{"compound": "1T-titanium diselenide", "system": "at 2 GPa", "method": "GGA-PBE", "theoretical band gap [eV]": 0.0, "experiment": "TiSe2 (1T, normal (undistorted) phase, P-3m1) at ambient pressure: band gap = 0.08 eV (single crystal, ARPES)"}
{"compound": "cuprite copper(I) oxide", "method": "GGA-PBE", "theoretical band gap [eV]": 0.5, "experiment": "band gap = 2.17 eV (cuprite)"}
{"compound": "defect chalcopyrite manganese thiogallate", "method": "PW91", "theoretical band gap [eV]": 1.2, "experiment": "band gap = 3.47 eV (single crystal, in the basal plane, spectroscopic ellipsometry)"}
{"compound": "monoclinic GaAlB2N4", "space_group": "Cm", "system": "-3% uniaxial strain along [001]", "method": "PBE0@PBE", "theoretical band gap [eV]": 6.1}
{"compound": "Hf3ZrO8", "space_group": "P-4m2", "method": "HSE06@PBE", "theoretical band gap [eV]": 6.4}
{"compound": "rhombohedral MgGeSSe", "space_group": "R3m", "method": "GGA-PBEsol", "theoretical band gap [eV]": 0.8}
{"compound": "4H-ZnS", "space_group": "P63mc", "system": "started as P63mc (form 1)", "method": "TPSS", "theoretical band gap [eV]": 2.4, "experiment": "band gap = 3.85 eV (4H)"}
{"compound": "monoclinic AlInGa2Zn2O8", "space_group": "Pm", "system": "-1.5% uniaxial strain along [100]", "method": "HSE06@PBE", "theoretical band gap [eV]": 3.4}
{"compound": "TiSiC2", "space_group": "R3m", "system": "-1% uniaxial strain along [0001]", "method": "GGA-PBEsol", "theoretical band gap [eV]": 1.2}
{"compound": "orthorhombic tin(II) sulfide", "space_group": "Pnma", "method": "HSE", "theoretical band gap [eV]": 1.1, "experiment": "band gap = 1.1 eV"}
{"compound": "Ga8P3As5", "space_group": "P2", "method": "HSE", "theoretical band gap [eV]": 1.9}
{"compound": "tetragonal NiAgIn4", "space_group": "I422", "system": "+1% biaxial strain in the (001) plane, other dimensions held", "method": "RPBE", "theoretical band gap [eV]": 0.0}
{"compound": "SnGeO4", "space_group": "Cmmm", "system": "+1% biaxial strain in the (001) plane, other dimensions held", "method": "PBE0@PBE", "theoretical band gap [eV]": 3.3}
{"compound": "cubic RhPtCuAl", "space_group": "F-43m", "method": "GGA-PBE", "theoretical band gap [eV]": 0.0}
{"compound": "monoclinic Hf3W3C5", "space_group": "Cm", "system": "+1.5% biaxial strain in the (001) plane, other dimensions held", "method": "GGA-PBEsol", "theoretical band gap [eV]": 0.0}
{"compound": "tetragonal NaLaMn2O6", "space_group": "P4/mmm", "system": "spins ferromagnetic", "method": "GGA-PBEsol", "theoretical band gap [eV]": 0.0}